First-principles data

Crystal; Space group; Case; Functional; Remark; Highest zone-center phonon [cm-1]; experiment
TaNbMo₂; Pmmm, No. 47; -; GGA-PBE; without LO-TO splitting; 247; -
Ti₂CO₂; I-4m2, No. 119; under 4 GPa pressure; MACE-MPA-0 (machine-learned potential); "doubtful: it relaxed to a cell whose proportions differ from the given one's by over 8%; without LO-TO splitting"; 602; -
InGaPAs; R3m, No. 160; ε_[0001] = -0.75%, uniaxial; r²SCAN; without LO-TO splitting; 325; -
Cs₂LiBiBr₆; Fm-3m, No. 225; ε_[111] = +1%, uniaxial; GGA-PBEsol; without LO-TO splitting; 206; -
CaGaGeH; P3m1, No. 156; +1% (0001) biaxial strain; GGA-PBE; without LO-TO splitting; 1154; -
NaBe₂Ge₂; P4/nmm, No. 129; -; PET-OMAD-S (machine-learned potential); without LO-TO splitting; 546; -
SnGeSSe; R3m; -; PET-OMAD-S (machine-learned potential); without LO-TO splitting; 218; -
L12 Ni₃Si; -; +1.2% (111) biaxial strain; GGA-PBEsol; without LO-TO splitting; 328; -
SrTiO₃; P4mm, No. 99; under 15 GPa pressure; GGA-PBEsol; without LO-TO splitting; 622; SrTiO3 (cubic perovskite, Pm-3m) at ambient pressure: highest zone-centre phonon 546 cm⁻¹ (earlier experimental reports)
Li4SrSe2Br2; P4/mmm; -; PET-OMAD-S (machine-learned potential); without LO-TO splitting; 459; -
BiGaN₂; R-3m, No. 166; -; PET-MAD-S 1.6 (machine-learned potential); without LO-TO splitting; 533; -
Sc₂GaN₃; P-3m1, No. 164; -1.5% (0001) biaxial strain; GGA-PBE; without LO-TO splitting; 650; -